HSE06@PBE predicts that BeCdSi2P4 (I-4) (at 8 GPa) has a theoretical minimum direct band gap of 1.940 eV.

PBE gives CrLiSi2O6 pyroxene (C2/c, no. 15) (ferromagnetic) a magnetization M of 0.3 Bohr magnetons per atom.

In the lab, Si (Fd-3m) shows a Poisson's ratio of 0.28 (diamond cubic, 300 K, (100) orientation), a microindentation hardness of 1150 kgf/mm², a longitudinal speed of sound of 9050 m/s (average value), a transverse speed of sound of 5.34 km/s and a Debye temperature of 625 K (diamond, mean value). LDA gives diamond cubic Si a ν_H of 0.229, a hardness (Vickers, empirical estimate) of 9.314 GPa, a longitudinal wave speed c_L in a polycrystal of 8.660 km s⁻¹, a v_t (polycrystal) of 5.136 km s⁻¹ and a θ_D from the mean sound velocity of 624.5 K.

PBE predicts that SnTiPb2O6 (R3m, no. 160) has an atomic volume of 13 Å³/atom.

PBE predicts that Ga7P4As3 (Cm) has an electron effective mass of 0.08 m₀.

r2SCAN+rVV10 predicts that CrHf2N3 (P-3m1, no. 164) (remark: not the ground state) has an electronic DOS in a window of about ±0.2 eV centered on the Fermi energy of 0.288 states/eV per atom, a spin polarization around the Fermi energy of -9.25 % and a maximum local spin moment of 2.328 Bohr magnetons.

PET-OMat-S (machine-learned potential) gives TiFe (Pm-3m) (+3.6% biaxial strain in the (001) plane, other dimensions held) (remark: without LO-TO splitting) an ω_max(Γ) of 200 cm-1.

AM05 predicts that VInPb2O6 (P4/mmm, no. 123) (remark: doubtful: it includes the strain energy of another functional's geometry) has a formation energy per atom of -1.5 eV atom⁻¹.

PBEsol gives PbAg2P2O7 (P-1, no. 2) (under uniaxial strain of -2% in the [100] direction) a theoretical minimum direct band gap of 2.059 eV.

SevenNet-l3i5 (machine-learned potential) predicts that Sc3TiO6 (P-62m) has an atomic volume of 14 Å³/atom.

MACE-MPA-0 (machine-learned potential) gives GaAgPtIn (F-43m, no. 216) (remark: without LO-TO splitting) an ω_max(Γ) of 141 cm-1.

In the lab, WO3 (P4/nmm) shows a volume of 13.83 Å³/atom (diffraction). TPSS predicts that WO3 (P2_1/c, no. 14) (remark: doubtful) has an atomic volume of 14 Å³/atom.

PBEsol predicts that Ag2MgSiO4 (I-4, no. 82) has a theoretical density of 5.378 g/cm3, an average nearest-neighbor distance of 1.860 Å, an a-axis lattice constant of 4.902 Å, a c-axis lattice parameter of 8.536 Å and an average first-shell bond length around the O site of 1.647 Å.

In experiments on Ba0.5Sr0.5TiO3 (alloy, Pm-3m), the optical gap is 3.2 eV (film, spin-coated at 8000 rpm on Si, annealed at 850 C, Tauc plot from reflectance). HSE06 gives Ti2SrBaO6 (Fm-3m, no. 225) (under uniaxial strain of +1.5% in the [111] direction) a theoretical bandgap energy of 3.3 eV.

r2SCAN+rVV10 predicts that CoPt2Ni (Cm) (remark: doubtful: it includes the strain energy of another functional's geometry) has a formation energy per atom of -0.1 eV atom⁻¹.

PBEsol gives TiSnBa2O6 (Amm2, no. 38) (+1% (001) biaxial strain) a theoretical minimum direct band gap of 2.473 eV.

PBE predicts that PdNi (P-6m2, no. 187) (remark: doubtful) has a mean Fermi speed of 2.025 10⁵ m/s.

PBEsol predicts that ferroelectric NbLiO3 (+2% strain along [11-20], no Poisson relaxation) has a harmonic average of the effective mass of holes over crystal directions of 1.967 m₀, a strain energy E_s of 2.147 meV atom⁻¹ and a uniaxial stress (tension positive) of 3.780 GPa.

PBEsol+D3 gives a 2D sheet of Bi2O2ClBr a conduction band minimum below the vacuum level of 4.7 eV.

PBEsol gives CeCo3Ag2 (P6/mmm) (remark: doubtful) an a-axis lattice constant of 5.085 Å, a c-axis lattice parameter of 4.250 Å, a theoretical density of 9.294 g/cm3 and an average nearest-neighbor distance of 2.621 Å.

As measured, GeTe (Fm-3m) has a volume of 27.27 Å³/atom (diffraction). PET-OMAD-S (machine-learned potential) predicts that cubic GeTe (Fm-3m, no. 225) has an atomic volume of 26 Å³/atom.

PBE gives PtK2SeS (Pmmm, no. 47) (-2.4% (001) biaxial strain) an atomic volume of 26 Å³/atom.

PBEsol predicts that Mo3TaAs4 (P-6m2, no. 187) (remark: doubtful: it includes the strain energy of another functional's geometry) has an energy relative to the Pmm2 ordering of -11.25 meV atom⁻¹.

SevenNet-0 (machine-learned potential) gives Sn3TiSe8 (R-3m, no. 166) a formation energy per atom of -0.6 eV atom⁻¹.